Calculated properties

Formula & Space group & Case & Functional & Computed E_g [eV] & experimental value \\
\hline
VCoGe & Pnma & (100) surface, 8.9 Å film & r2SCAN+rVV10 & 0.00 & - \\
Mo3Ge2Si4 & #139 & - & HSE06 & 0.00 & - \\
NbAuIn & #194 & - & r2SCAN+SOC & 0.00 & - \\
Ir2Ni5Ga & #69 & (110) slab, 10.4 Å thin film & r2SCAN & 0.00 & - \\
CaPt4Ge2 & #136 & - & r2SCAN & 0.00 & - \\
Ca4Zn3In & #139 & - & PBEsol & 0.00 & - \\
Be2ZnCdSi4P8 & C2 & - & optB86b-vdW & 0.00 & - \\
Ca4Bi4O8I3Br & #8 & - & HSE06 & 3.91 & - \\
Sr2PtIn6 & #164 & (10-10) slab, 5.7 Å thin film & HSE06 & 0.00 & - \\
Cs3RbBi4H4 & #1 & - & ωB97X & 4.33 & - \\
GeTe & #166 & nanosheet, number of layers: 1 & HSE06 & 0.85 & bulk GeTe (distorted rock salt, R3m): band gap 0.6 eV \\
In5N2PAs2 & #160 & (11-20) slab, 5.9 Å thin film & r2SCAN+SOC & 0.69 & - \\
YPdNiIn & F-43m & - & HSEsol+SOC & 0.00 & - \\
CsKNa10As4 & #12 & - & HSE06 & 0.34 & - \\
RbLi2Br2Cl & #44 & - & HSE06 & 5.78 & - \\
CrIr & P4/mmm & (101) surface, 6.4 Å film & r2SCAN & 0.00 & - \\